Y-Pt-Zn compound Y3PtZn2 [P-3m1]
functional: WC
mean density of states in a window of roughly ±0.2 eV centred on E_F: 0.595 states/eV per atom

In4NP2As [Pm]
functional: r²SCAN+rVV10
heat of formation: -0.20 eV/atom

AgPb2Br5 [C2/c]
functional: optB88-vdW
remark: doubtful: it includes the strain energy of another functional's geometry
heat of formation: -1.06 eV/atom

Mg4TeSe3 [Pm-3m], (111)-plane biaxial strain: -1%
functional: PBEsol+D3(BJ)-ATM
remark: without LO-TO splitting
top zone-centre optical mode: 303 1/cm

In2Ga2N3Sb [Amm2]
functional: GGA-PBEsol
lowest zone-center optical phonon frequency (negative if imaginary): 56.65 1/cm

hafnium silicide Hf2Si [I4/mcm], (001)-plane biaxial strain: +2.4%
functional: HSEsol
remark: without LO-TO splitting
top zone-centre optical mode: 357 1/cm

WNi3 [P63/mmc]
functional: GGA-PBEsol
average volume per atom: 11.5 Å3/atom

yttrium zirconium oxide Y2ZrO5 [Cmcm]
functional: optB86b-vdW
m_e*: 0.79 m₀

ZrNbCN [P4/mmm]
functional: GGA-PBEsol
incompressibility: 290 GPa

Zn2STe [P3m1]
functional: GW (G0W0@HSE06)
theoretical E_g^dir: 1.748 eV

niobium ruthenium arsenide NbRuAs [F-43m]
functional: DFT-LDA
remark: doubtful: the gap is so narrow that the bands may be inverted
m_e*: 0.27 m₀

lutetium copper oxide LuCuO2 [P6_3/mmc]
functional: optB88-vdW
elastic tensor component C33: 289.0 GPa
elastic tensor component C44: 9.84 GPa
Poisson's ratio (Hill): 0.379

manganese platinum oxide MnPt3O6 [Cmmm]
functional: HSE06 hybrid DFT
remark: not the ground state
average volume per atom: 11.3 Å3/atom

alpha-GeTe, uniaxial strain ∥ [11-20]: +2%
functional: HSE06 hybrid DFT
theoretical E_g^dir: 1.063 eV

potassium aluminum indium oxide K2AlInO4 [P2/m], keeping the K2ScInO4 lattice
functional: r²SCAN+D3(BJ)
lowest zone-center optical phonon frequency (negative if imaginary): -60.21 1/cm
relative permittivity ε_r (electronic contribution, averaged over directions): 3.407
zero-frequency electronic refractive index (directional average): 1.846

Hf-Ti-Cu compound HfTiCu [I4mm], uniaxial strain ∥ [100]: +1.5%
functional: r2SCAN meta-GGA
average volume per atom: 16.9 Å3/atom

Nb-Ni-Ga compound NbNi4Ga [C2/m]
functional: HSE06 hybrid DFT
remark: doubtful: it relaxed to a cell whose proportions differ from the given one's by over 8%
elastic Debye temperature θ_D: 343.6 K

La2PtSi3 [Imm2]
functional: GGA-PBEsol
elastic Debye temperature θ_D: 332.4 K
measured: LaPt0.5Si1.5 (alloy, hexagonal AlB2-type, P6/mmm): Debye temperature 353 K (calorimetric, specific heat)

PdNiGa [P4/nmm]
functional: r2SCAN meta-GGA
heat of formation: -0.45 eV/atom

magnesium mercury sulfide MgHgS2 [R3m], at a pressure of 3 GPa
functional: r2SCAN meta-GGA
change in cell volume: -4.485 %

orthorhombic Cu3Ge, uniaxial strain ∥ [001]: -1%
functional: r2SCAN meta-GGA
mean density of states in a window of roughly ±0.2 eV centred on E_F: 0.258 states/eV per atom
strain energy: 0.359 meV atom⁻¹
uniaxial stress σ (positive in tension): -1.094 GPa

yttrium zirconium scandium phosphide Y2ZrScP2 [Immm]
functional: MACE-MPA-0 (machine-learned potential)
highest Gamma-point phonon wavenumber of the calculated cell: 250.7 1/cm
ΔH_mix relative to YScP (I4/mmm) and YZrP (I4/mmm): 9.026 meV atom⁻¹

Hf2ZrGa3 [Cmmm]
functional: GGA-PBEsol
average volume per atom: 17.8 Å3/atom

cesium gold chloride Cs2AuCl [P4/mmm]
functional: BEEF-vdW
heat of formation: -1.30 eV/atom